Computed values

| crystal | symmetry | system | theory | remark | result | observed |
|---|---|---|---|---|---|---|
| GdAlO3 perovskite | Pnma | - | r2SCAN meta-GGA | - | V/N 10.4 Å³ per atom | volume 10.38 Å³/atom (295 K, diffraction) |
| ordered AgCl₀.₅Br₀.₅ | Fmm2 | (010) surface plane, t_film = 17.7 Å | r2SCAN meta-GGA | - | conduction band minimum below the vacuum level 4.43 eV | - |
| Au₆Zn₈Ga | R3̄ | - | GAM | - | average DOS within approximately ±0.4 eV of the Fermi level 0.273 states/eV per atom | - |
| RhAl₃ | P6₃/mmc | Ga_Al defect (3-fold site), 1/24 substitution | AM05 | - | average DOS within approximately ±0.4 eV of the Fermi level 0.231 states/eV per atom | - |
| CuAl2-type FeSn₂ | - | Ti_Fe defect, 25% Ti substitution | optPBE-vdW | not the ground state | average DOS within approximately ±0.4 eV of the Fermi level 0.696 states/eV per atom; spin polarization around the Fermi energy -24.09 %; total spin magnetic moment of the cell 4.395 Bohr magnetons; maximum atom-resolved spin moment 2.227 Bohr magnetons | - |
| Ba2Sr4Bi3O2 | I4/mmm | - | MACE-MPA-0 (machine-learned potential) | - | V/N 33.6 Å³ per atom | - |
| GeP | - | neutral V_P defect in a sheet, 48-atom supercell | r2SCAN meta-GGA | - | z_max − z_min of the atomic positions 4.714 Å; average outward breathing displacement of the defect's nearest neighbours -0.149 Å; largest displacement of a host atom 0.197 Å | - |
| Sr8RhAu2 | C2/m | (010) surface, 9.6 Å film | r2SCAN+SOC | - | calculated bandgap 0.00 eV | - |
| Mo₂FeB₂ | P4/mbm | Ga_B defect, 1/12 substitution | r2SCAN meta-GGA | - | lattice parameter a 5.828 Å; cell length c 3.178 Å; ⟨dNN⟩ at the dopant site 2.082 Å; ΔV_atom/V_atom 3.317 % | - |
| SrMgPd₂Ga | I4̄m2 | (100) surface plane, t_film = 8.4 Å | r2SCAN+SOC | - | E_vac − EF 3.55 eV | - |
| CdSn4Se5 | I4 | neutral Cd-on-Se antisite (next to 2 Cd and 4 Sn), 30-atom cell | DFT (PBEsol) | - | average outward breathing displacement of the defect's nearest neighbours 0.011 Å; largest displacement of a host atom 0.101 Å | - |
| Nb₅Te₄ | I4/m | Mo_Nb defect (12-fold site), 1/15 substitution | HSE06 hybrid DFT | doubtful: it includes the strain energy of another functional's geometry | substitution energy E_sub 0.15 eV | - |
| Heusler TiCo2Al | Fm-3m | Si substituting for Al, 1 in 8 | PBEsol+DMFT | - | largest screened d-shell local moment in the paramagnetic phase 0.376 Bohr magnetons; largest equal-time local magnetic moment of any d shell 1.582 Bohr magnetons | - |
| Ge7S2Se2Te3 | Cm | Sb substituting for Ge (site 6 of 7), 1 in 28 | HSE06 hybrid DFT | doubtful: it includes the strain energy of another functional's geometry | substitution energy E_sub 0.92 eV | - |
| LaV₂Si₂C | P4/mmm | neutral v_C defect, 24-atom supercell | r2SCAN meta-GGA | - | average DOS within approximately ±0.4 eV of the Fermi level 0.681 states/eV per atom | - |
| Ba₂Au₂Al₆Si₃ | I4mm | neutral V_Al defect (5-fold site), 26-atom cell, μi = μi(pure element) | vdW-DF2 | doubtful: it includes the strain energy of another functional's geometry | E_form 0.02 eV | - |
| K₂NaInBr₄ | P2/m | neutral V_K defect (site 2 of 2), 32-atom cell, μi = μi(pure element) | HSE06 hybrid DFT | doubtful: it includes the strain energy of another functional's geometry | E_form 3.64 eV | - |
| NbCu₂ | P6/mmm | (112̄0) surface plane, t_film = 10.6 Å | r2SCAN meta-GGA | - | E_vac − EF 4.78 eV | - |
| RbHgSbSe₃ | P2₁/c | - | HSE06 hybrid DFT | - | minimum distance between any two atoms 2.589 Å | - |
| BiSeO | I4/mmm | P_Se defect, 1/10 substitution | MS0 | - | calculated largest gap near EF 0.350 eV; calculated energy separation between the highest filled and lowest empty states 0.000 eV | - |
| Ca₅Cu₂Cd | I4/mcm | neutral V_Cu defect, 32-atom supercell | r2SCAN meta-GGA | - | average DOS within approximately ±0.4 eV of the Fermi level 0.704 states/eV per atom | - |
| Zn₂TiO₄ | Imma | Ga_Zn defect (4-fold site), 1/8 substitution | DFT (PBEsol) | doubtful | total spin magnetic moment of the cell 0.238 Bohr magnetons; maximum atom-resolved spin moment 0.109 Bohr magnetons | - |
| ordered In₀.₂₅Ga₀.₂₅Al₀.₅N | I4̄ | Hg_Al defect (site 1 of 2), 1/8 substitution | DFT-LDA | doubtful | total spin magnetic moment of the cell 0.330 Bohr magnetons; maximum atom-resolved spin moment 0.028 Bohr magnetons | - |
| RbPb₂Br₅ | I4/mcm | - | r2SCAN meta-GGA | - | lattice parameter a 8.478 Å; cell length c 14.85 Å | a = 8.43, c = 14.5 Å (K3_4) |
| PdSe₂ | Pa3̄ | Ga_Pd defect, 1/8 substitution | DFT (PBEsol) | - | average DOS within approximately ±0.4 eV of the Fermi level 0.577 states/eV per atom | - |
| LaY₄Ag | P4/mmm | - | r2SCAN meta-GGA | - | enthalpy of formation -0.07 eV/atom | - |
| Au₂Cu₁₃ | P1̄ | (100) surface plane, t_film = 10.7 Å | DFT (PBEsol) | - | average DOS within approximately ±0.2 eV of the Fermi level 0.289 states/eV per atom | - |
| Ca₃Ga₂Ge₂ | Immm | - | r2SCAN+SOC | - | average DOS within approximately ±0.2 eV of the Fermi level 0.236 states/eV per atom | - |
| Sr3MnSnO7 | I4mm | - | DFT (PBEsol) | not the ground state | V/N 13.1 Å³ per atom | - |
| MnTe2 | P-3m1 | sheet, 2 layers | DFT-LDA | - | average DOS within approximately ±0.2 eV of the Fermi level 0.649 states/eV per atom; spin polarization around the Fermi energy -46.63 %; maximum atom-resolved spin moment 2.457 Bohr magnetons; magnetocrystalline anisotropy energy (positive for an easy axis) 0.168 meV atom⁻¹; magnetocrystalline anisotropy energy per unit film area (positive for an easy axis) 1.435 mJ/m²; orbital magnetic moment of the most magnetic element 0.070 Bohr magnetons | - |
| ordered Sn₀.₆Si₀.₂Ge₀.₂ | R3m | - | DFT (PBEsol) | - | V/N 29.1 Å³ per atom | - |
| CaHfCu₄Al₂ | P6̄m2 | Mo_Hf defect, 1/4 substitution | DFT (PBEsol) | - | substitution energy E_sub 1.70 eV | - |